GdCu2 (space group Imma), +3% biaxial strain in the (001) plane by HSEsol → magnetization M 2.5 μB per atom
MnTiVO4 (space group Cm), (010) in-plane biaxial strain of +1.6% by v2-sregTM → magnetization M 0.4 μB per atom
Al2BiO5 (space group C2/c) by DFT-PBEsol → cell volume per atom 11 Å^3/atom
KAgZn2F6 (space group P4/mmm) by SG4 → electron band mass 0.50 m_0
Fe4Ni5 (space group I4/m) by DFT-PBEsol → a 8.657 angstrom, unit-cell parameter c 2.603 angstrom, ρ 8.797 g/cm3, ⟨d_NN⟩ 2.424 angstrom
Cu3BS4 (space group I-42m) by DFT-r2SCAN → cell volume per atom 16 Å^3/atom
CaPt2ZnGe (space group P4/nmm) by AM05 → calculated energy gap 0.0 eV
Pb2SnS3 (space group Amm2), -1% axial strain in the [001] direction by rev-vdW-DF2 → calculated energy gap 0.8 eV
HgMn3Se3Te (space group P3m1) by PET-OMat-S (machine-learned potential) (remark: not the ground state) → E_form -0.3 eV per atom
AgTlVF6 (space group F-43m) by PET-OMat-S (machine-learned potential) → bulk elastic modulus 36 GPa
Nb3Cr2Mo4 (space group P-3m1) by SCAN → calculated energy gap 0.0 eV
Pd9AgBi2 (space group P4/mmm) by PET-MAD-S 1.6 (machine-learned potential) → polycrystalline shear modulus in the Voigt-Reuss-Hill approximation 43.27 GPa, Hill Young's modulus E_H 117.4 GPa, elastic stiffness coefficient c11 182.7 GPa, elastic stiffness coefficient c12 107.8 GPa, elastic stiffness coefficient c13 117.2 GPa, elastic stiffness coefficient c33 177.8 GPa
TaNi3AlGa (space group P4mm) by PET-OMat-S (machine-learned potential) → polycrystalline shear modulus in the Voigt-Reuss-Hill approximation 57.61 GPa, Hill Young's modulus E_H 155.5 GPa, Poisson's ratio (Voigt–Reuss–Hill average) 0.349, v_L (polycrystal) 5.048 km s⁻¹, speed of sound (shear waves, polycrystal) 2.428 km s⁻¹, θ_D from elastic constants 347.0 K
Au5Zn4Sn (space group P4/mmm) by vdW-DF3-opt2 (remark: doubtful) → density of electronic states g(E) within roughly 0.2 eV on either side of the Fermi level 0.283 states/eV per atom
ZnPtAg3 (space group Cm) by PET-MAD-S 1.6 (machine-learned potential) → polycrystalline shear modulus in the Voigt-Reuss-Hill approximation 32.15 GPa, Hill Young's modulus E_H 87.88 GPa, Poisson's ratio (Voigt–Reuss–Hill average) 0.367, v_L (polycrystal) 3.573 km s⁻¹, speed of sound (shear waves, polycrystal) 1.639 km s⁻¹, θ_D from elastic constants 217.3 K
Cs2Rh2NiS4 (space group Cmme) by PBEsol+DMFT → maximum long-time d-shell magnetic moment in the paramagnetic phase 0.127 Bohr magnetons, largest unscreened (instantaneous) d-shell local moment 1.238 Bohr magnetons
antiperovskite Sr3GeO (space group Pnma), +2.4% axial strain in the [010] direction by DFT-r2SCAN → calculated energy gap 0.5 eV
BaMgNi5P2 (space group P4/mmm) by rSCAN → calculated energy gap 0.0 eV
GdH3 (space group P63/mmc), (0001) in-plane biaxial strain of +1% by mBEEF → density of electronic states g(E) within roughly 0.2 eV on either side of the Fermi level 0.017 states/eV per atom, largest atomic spin magnetic moment 6.847 Bohr magnetons, E_strain 1.171 meV atom⁻¹, average in-plane stress (σ_xx + σ_yy)/2 (tensile > 0) 2.139 GPa
SrHg2InBi (space group C2/m), (010) in-plane biaxial strain of +1% by DFT-PBEsol → cell volume per atom 28 Å^3/atom
SrMg2NiF8 (space group P2/m), UUD spin structure by DFT-r2SCAN → magnetization M 0.1 μB per atom
Sr3Cu2Zn2Sb4 (space group P-3m1) by DFT-HSE06 → calculated energy gap 0.0 eV
V5Pt3 (space group P-4m2) by DFT-r2SCAN → E_form -0.5 eV per atom
MgIrZn2O6 (space group R3), at 5 GPa by DFT (LDA) → density of electronic states g(E) within roughly 0.2 eV on either side of the Fermi level 0.600 states/eV per atom
Cr2TiZr2N5 (space group R3m) by DFT-PBEsol → cell volume per atom 10 Å^3/atom
Mn2Rh3Sb (space group P-3m1) by TM → cell volume per atom 15 Å^3/atom
Ir7Ga (space group Fm-3m) by SevenNet-0 (machine-learned potential) → lowest optical-branch frequency at the BZ center (negative for an imaginary mode) 37.68 cm^-1
SnMg2F6 (space group P-62m) by DFT (LDA) → calculated energy gap 3.7 eV
C12H14N4O6Zn (space group P-1) by rVV10 → lowest optical-branch frequency at the BZ center (negative for an imaginary mode) 34.95 cm^-1
YTaN2O (space group Ima2) by DFT-HSE06 → calculated minimum vertical band gap 2.276 eV; vs expt.: YTaN2O (alloy, Pnma): band gap = 2.1 eV (diffuse reflectance)
TaNbIr (space group Fmmm) by SevenNet-l3i5 (machine-learned potential) (remark: without LO-TO splitting) → highest phonon wavenumber at q = 0 (without LO–TO splitting) 208 cm^-1
Mg2SiO4 (space group C2/m) by RPA@r²SCAN → E_form -2.9 eV per atom; vs expt.: Mg2SiO4 (Pnma): formation enthalpy = -2174 kJ/mol (298 K)